At the r2SCAN level, GdNb₂Mo₂H₄ (I4/mmm) shows a bulk elastic modulus of 169 GPa.
According to r2SCAN, Li6Cd3As4 (R3m) has a bulk elastic modulus of 48 GPa.
At the r2SCAN level, CsMnAs (P4/nmm) shows a bulk elastic modulus of 18 GPa.
According to r2SCAN, EuZr₄S₅ (P6₃/mmc) has a bulk elastic modulus of 124 GPa.
At the r2SCAN level, double perovskite Ba₂InTaO₆ shows a bulk elastic modulus of 160 GPa.
According to r2SCAN, 9R perovskite BaSiO₃ has a bulk elastic modulus of 149 GPa.
At the PBE level, TmNi₄B (P6/mmm) shows a bulk elastic modulus of 164 GPa.
At the r2SCAN level, LaWN₃ (R3̄c) (spin-unpolarized) shows a bulk elastic modulus of 247 GPa.
According to r2SCAN+rVV10, Li₄CaAs₂ (R3̄m) has a bulk elastic modulus of 43 GPa.
At the r2SCAN+rVV10 level, Ba₃Sn₂O₅(OH)₄ (P1̄) shows a bulk elastic modulus of 94 GPa.
At the r2SCAN+rVV10 level, RbTlHg₂Br₆ (P2₁/m) shows a bulk elastic modulus of 18 GPa.
According to r2SCAN, YNiPdIn (F4̄3m) has a bulk elastic modulus of 112 GPa.
According to r2SCAN+rVV10, Cs2TlInTe4 (I-42m) has a bulk elastic modulus of 19 GPa.
According to r2SCAN, TiVB4 (Pmmm) (no spin) has a bulk elastic modulus of 277 GPa.
According to r2SCAN+U, BiFeO₃ (R3m) has a bulk elastic modulus of 103 GPa. Measurements on BiFeO3 (R3c) find a bulk modulus of 100 GPa (powder, synchrotron XRD in a diamond anvil cell at room temperature).
According to PBE, Ti3B2O (Cmmm) has a bulk elastic modulus of 214 GPa.
According to r2SCAN, VRh₃Ge₂ (Pmc2₁) has a bulk elastic modulus of 185 GPa.
At the r2SCAN level, WMoPt2 (Pmm2) shows a bulk elastic modulus of 310 GPa.
According to PBE, Ce₂Os₃Ir (P6₃/mmc) has a bulk elastic modulus of 201 GPa.
At the r2SCAN level, CrNiSi (Pnma) (no spin) shows a bulk elastic modulus of 229 GPa.
At the r2SCAN+rVV10 level, RbCuBr₃ (I4/mcm) shows a bulk elastic modulus of 22 GPa.
At the r2SCAN level, La₂W₃Mo₂N₉ (P4/mmm) shows a bulk elastic modulus of 273 GPa.
At the r2SCAN level, LaTaO4 (Cmc21) shows a bulk elastic modulus of 140 GPa.
According to r2SCAN, Rh₂CdPb₂ (P4/mbm) has a bulk elastic modulus of 111 GPa.